DFT results

MoWNbSi6 in I4mm; DFT-r2SCAN; volume: 13.8 Å³ per atom
Ti3NbO8 in Pmm2, +2.4% biaxial strain in the (010) plane, other dimensions held; DFT-PBE; energy relative to the unstrained cell: 16.09 meV/atom; mean in-plane stress, positive in tension: 5.987 GPa
In6PAs5 in P3m1; PET-OMat-S (machine-learned potential); bulk modulus: 50 GPa
PdNi2 in P-3m1; DFT-PBE (remark: doubtful); density of states within about 0.2 eV of the Fermi level: 1.264 states/eV per atom; largest spin moment on one atom: 0.001 μB; spin polarisation near the Fermi level: -78.40 %
W2MoS4Se2, sheet, +1% biaxial strain in its plane; HSE06@PBE (remark: doubtful); electron affinity: 3.80 eV
TiPBr in P-6m2, +0.75% biaxial strain in the (0001) plane; rVV10; lowest optical phonon at the zone centre (negative if imaginary): 12.84 cm⁻¹
Zn2SbI in P3m1; PBE+D3(BJ); bulk modulus: 29 GPa
ordered Cd0.5Zn0.5Te in P3m1, +1.5% uniaxial strain along [11-20], other dimensions held; DFT-PBE; energy relative to the unstrained cell: 1.035 meV/atom; uniaxial stress, positive in tension: 0.842 GPa
Ba2TiPbO6 in Amm2, +3% biaxial strain in the (001) plane; DFT-PBE; energy relative to the unstrained cell: 16.91 meV/atom; mean in-plane stress, positive in tension: 5.862 GPa
AuNaCl2 in P4/mmm; DFT-r2SCAN; density: 5.632 g/cm³; mean distance to the nearest neighbour: 2.754 Å; lattice constant a: 3.946 Å; lattice constant c: 5.508 Å; mean distance from the Au site to its 6 nearest neighbours: 2.778 Å
Ti2TaMo3 in Cmmm, +2% biaxial strain in the (001) plane; DFT-PBEsol; lattice constant a: 3.240 Å; lattice constant b: 4.684 Å; lattice constant c: 12.68 Å; density: 9.747 g/cm³; mean distance to the nearest neighbour: 2.647 Å; shortest distance from Mo to its first shell of neighbours: 2.618 Å
Ag2HgI4 in I-4, +2.4% biaxial strain in the (001) plane, other dimensions held; GFN1-xTB (tight binding); computed smallest direct gap: 3.197 eV [lab value: Ag2HgI4 (I-4): band gap 2.45 eV (nanostructure, diffuse reflectance)]
ordered Ga0.5Al0.5N in P3m1; HSE06@PBE; computed band gap: 3.54 eV
MoNb2Ta2C5 in Imm2; PET-OMat-S (machine-learned potential); volume: 11.2 Å³ per atom
CrAs in P63/mmc; optB88-vdW; density of states within about 0.2 eV of the Fermi level: 0.618 states/eV per atom; mean Fermi velocity: 3.991 10⁵ m/s; spin polarisation near the Fermi level: 23.66 %; largest spin moment on one atom: 2.516 μB [lab value: CrAs (MnP type, Pnma): ordered moment 1.7 μB (for Cr)]
WS3 in Pm-3m, +4.5% biaxial strain in the (001) plane; optB88-vdW (remark: doubtful); energy relative to the unstrained cell: 63.84 meV/atom
GdAg6In6 in C2/m; PBE+U; volume: 21.6 Å³ per atom
CrTiNb2N4 in P2/m, on the lattice of Hf2TiCrN4; DFT-PBEsol; net magnetic moment: 0.00 μB per atom
PbAg2O2 in C2/c; DFT-PBE; volume: 18.7 Å³ per atom [lab value: volume 17.30 Å³/atom (diffraction)]
ordered Ge0.5Si0.5C in P3m1, +2% biaxial strain in the (0001) plane; DFT-r2SCAN; volume: 11.6 Å³ per atom
Au2PdSn in P-6m2; DFT-PBE; formation energy: 0.08 eV per atom
Fe7Nb4Ti2 in R-3m; DFT-PBE; largest spin moment on one atom: 1.550 μB
Ti2SrBaO6 in Cm, +5.4% shear strain between [100] and [010]; DFT-PBE; energy relative to the unstrained cell: 2.333 meV/atom; shear stress: 1.552 GPa
La8N4S3Se3 in Pm, -0.75% biaxial strain in the (001) plane; CHGNet 0.3.0 (machine-learned potential); volume: 25.7 Å³ per atom
B1 PbTe, +0.5% uniaxial strain along [001]; DFT-PBE; volume: 35.5 Å³ per atom [lab value: unstrained PbTe (Fm-3m): volume 33.61 Å³/atom (298 K, diffraction)]
ScNaO2 in I41/amd, at 4.5 GPa; DFT-HSE06; computed band gap: 5.33 eV
Zn2CuMn in P4/mmm; DFT (LDA); volume: 11.7 Å³ per atom
CuNiO4 in Amm2; rev-vdW-DF2; density of states within about 0.2 eV of the Fermi level: 0.535 states/eV per atom
antifluorite Na2Se, -1% biaxial strain in the (110) plane; PET-OMat-S (machine-learned potential); energy relative to the unstrained cell: 0.704 meV/atom; mean in-plane stress, positive in tension: -0.432 GPa
ordered Mo0.5W0.5Te2 in C2/m, -1.5% uniaxial strain along [010]; DFT (LDA); computed smallest direct gap: 0.908 eV
Al2BiLaO6 in I-42m, -1.5% uniaxial strain along [001]; DFT-PBEsol; volume: 10.7 Å³ per atom
SnZnSc2 in P4/mmm; SevenNet-l3i5 (machine-learned potential) (remark: doubtful: it relaxed to a cell whose proportions differ from the given one's by over 8%; without LO-TO splitting); highest zone-center phonon frequency: 155 cm⁻¹